First-principles data

We ran HSE06 hybrid DFT on K6Au2IBr3 in C2 and found that its lattice constant a is 8.342 Å, its lattice constant b is 14.49 Å, its lattice constant c is 8.335 Å, its density is 3.482 g/cm³, its mean distance to the nearest neighbour is 3.349 Å and its β of the conventional cell is 109.6 °.
In experiments on S (Fddd) at ambient pressure, the density is 2.06 g/cm³ (293 K). We ran HSE06+D3 on S in #63 (external pressure of 4 GPa) and found that its lattice constant a is 9.011 Å, its lattice constant b is 4.863 Å, its lattice constant c is 3.736 Å, its density is 2.601 g/cm³, its mean distance to the nearest neighbour is 1.854 Å and its shortest distance from S to its first shell of neighbours is 1.854 Å.
We ran r2SCAN meta-GGA on Y4AgZn in P4/mmm and found that its lattice constant a is 3.578 Å, its lattice constant c is 12.67 Å, its density is 5.417 g/cm³ and its mean distance to the nearest neighbour is 3.095 Å.
When ordered LiSn<sub>0.5</sub>Ge<sub>0.5</sub>Se<sub>1.5</sub>S<sub>0.5</sub> in #8 ((100) biaxial strain, ε = -0.8%) is calculated with r2SCAN meta-GGA, the lattice constant a is 8.537 Å, the lattice constant b is 9.542 Å, the lattice constant c is 6.047 Å, the density is 4.101 g/cm³, the mean distance to the nearest neighbour is 2.397 Å and the shortest distance from Ge to its first shell of neighbours is 2.244 Å.
Experiment gives unstrained Pt3V (I4/mmm) a = 3.839, c = 7.796 Å (diffraction). We ran r2SCAN meta-GGA on D022 Pt<sub>3</sub>V (uniaxial [110] strain of +0.75%) and found that its lattice constant a is 3.875 Å, its lattice constant c is 7.875 Å, its density is 17.87 g/cm³, its mean distance to the nearest neighbour is 2.730 Å, its shortest distance from V to its first shell of neighbours is 2.730 Å and its longest distance from V to its first shell of neighbours is 2.762 Å.
We ran r2SCAN meta-GGA on MoYN<sub>3</sub> in #40 and found that its lattice constant a is 3.741 Å, its lattice constant b is 14.45 Å, its lattice constant c is 5.405 Å, its density is 5.157 g/cm³ and its mean distance to the nearest neighbour is 1.943 Å.
When GaLu<sub>3</sub>O<sub>6</sub> in #36 (external pressure of 12 GPa) is calculated with r2SCAN meta-GGA, the lattice constant a is 8.478 Å, the lattice constant b is 10.59 Å, the lattice constant c is 5.225 Å, the density is 9.782 g/cm³, the mean distance to the nearest neighbour is 1.976 Å and the mean distance from the Lu site to its 7 nearest neighbours is 2.251 Å.
We ran r2SCAN meta-GGA on MgGeP2O8 in C2/m (-2% uniaxial strain along [001]) and found that its lattice constant a is 7.691 Å, its lattice constant b is 5.153 Å, its lattice constant c is 6.235 Å, its density is 3.856 g/cm³, its mean distance to the nearest neighbour is 1.592 Å and its shortest distance from Mg to its first shell of neighbours is 1.978 Å.